According to DFT-r2SCAN, rubidium fluorosilicate (Rb2SiF6) (Fm-3m, cubic) has a volume per atom of 16.4 Å³ per atom.
At the SevenNet-l3i5 (machine-learned potential) level, Sc4O3Se3 (R32, rhombohedral) shows a volume per atom of 17.5 Å³ per atom.
According to DFT-PBEsol, Ca4SnPbO8 (P2/m, monoclinic) has a volume per atom of 13.3 Å³ per atom.
At the r2SCAN+D3(BJ) level, aluminium oxychloride (AlOCl) (Pmmn, orthorhombic) shows a volume per atom of 14.6 Å³ per atom. In experiments on it, the volume is 16.71 Å³/atom (diffraction).
At the DFT-PBE level, TiNbO4 (I-4m2) shows a volume per atom of 12.6 Å³ per atom.
According to PET-MAD-S 1.6 (machine-learned potential), lithium indium telluride (LiInTe2) (P3m1, trigonal) has a volume per atom of 32.8 Å³ per atom.
According to GFN1-xTB (tight binding), ordered AgBr0.25Cl0.75 (Pm-3m, cubic) has a volume per atom of 22.6 Å³ per atom.
According to SevenNet-l3i5 (machine-learned potential), rutile germania (P42/mnm, tetragonal) has a volume per atom of 9.7 Å³ per atom. Experimentally, GeO2 (P42/mnm) has a volume of 9.21 Å³/atom (diffraction).
According to DFT-PBEsol, Al3GaAs4 (P-43m) has a volume per atom of 23.0 Å³ per atom.
According to vdW-DF2, AlBP2 (Cm, monoclinic) has a volume per atom of 17.0 Å³ per atom.
At the DFT-r2SCAN level, ordered Ba0.5Sr0.5TiO3 (Amm2, orthorhombic) shows a volume per atom of 12.5 Å³ per atom.
At the DFT-PBE level, NaBiS2 (Fdd2) shows a volume per atom of 24.5 Å³ per atom.
At the SevenNet-l3i5+D3(BJ) (machine-learned potential) level, zirconium dioxide (ZrO2) (P42/nmc, tetragonal) shows a volume per atom of 11.5 Å³ per atom. Measurements on it find a volume of 11.13 Å³/atom (diffraction).
At the DFT-r2SCAN level, ZrScBC2 (Cmcm, orthorhombic) shows a volume per atom of 11.9 Å³ per atom.
At the DFT-PBE level, ordered Mg0.5Cd0.5S (R-3m, rhombohedral) shows a volume per atom of 19.4 Å³ per atom.
According to DFT (LDA), ordered Si0.5Ge0.5C (Cm, monoclinic) has a volume per atom of 10.9 Å³ per atom.
According to rigid-ion Morse (force field), rutile stannic oxide has a volume per atom of 12.0 Å³ per atom. Experimentally, it has a volume of 11.91 Å³/atom (diffraction).
At the PET-OMAD-S (machine-learned potential) level, ordered In0.375Al0.375Ga0.25As (Pm, monoclinic) shows a volume per atom of 24.7 Å³ per atom.
At the DFT (LDA) level, aluminum nitride (AlN) (F-43m, cubic) shows a volume per atom of 10.2 Å³ per atom. Experimentally, AlN (P63mc) has a volume of 10.43 Å³/atom (diffraction).
At the optB88-vdW level, ordered CaAs0.5P2.5 (Cm, monoclinic) shows a volume per atom of 21.0 Å³ per atom.
According to MACE-MPA-0 (machine-learned potential), TiGeO4 (Cmmm, orthorhombic) has a volume per atom of 10.2 Å³ per atom.
At the DFT-r2SCAN level, Nb6AlIr (Pm-3, cubic) shows a volume per atom of 17.2 Å³ per atom.
According to MACE-MPA-0 (machine-learned potential), Co3NiGeSi3 (Amm2) has a volume per atom of 11.7 Å³ per atom.
At the DFT (LDA) level, delafossite InCuO2 (R-3m) shows a volume per atom of 13.4 Å³ per atom. In experiments on it, the volume is 13.60 Å³/atom (diffraction).
According to MACE-MPA-0+D3(BJ) (machine-learned potential), As2SSe2 (Cm, monoclinic) has a volume per atom of 23.6 Å³ per atom.
At the SevenNet-l3i5 (machine-learned potential) level, Ni3Sn2Sb2 (C2/m, monoclinic) shows a volume per atom of 18.7 Å³ per atom.
At the DFT-PBEsol level, nickel disilicide (NiSi2) (P-3m1, trigonal) shows a volume per atom of 12.4 Å³ per atom. Measurements on NiSi2 (Fm-3m) find a volume of 13.17 Å³/atom (diffraction).
At the DFT-PBEsol level, ordered SrAl0.75Ga0.25Ge (P-6m2, hexagonal) shows a volume per atom of 24.6 Å³ per atom.
At the DFT-PBEsol level, Hf3Ti3NiAl2 (Amm2, orthorhombic) shows a volume per atom of 17.5 Å³ per atom.
At the PET-MAD-S 1.6+D3(BJ) (machine-learned potential) level, PbSiCS (R3m) shows a volume per atom of 21.7 Å³ per atom.
According to DFT-PBEsol, BaSrZrRuO6 (F-43m) has a volume per atom of 13.3 Å³ per atom.
According to DFT-PBE, ordered Ba0.5Sr0.5Hf0.5Ti0.5O3 (F-43m, cubic) has a volume per atom of 13.6 Å³ per atom.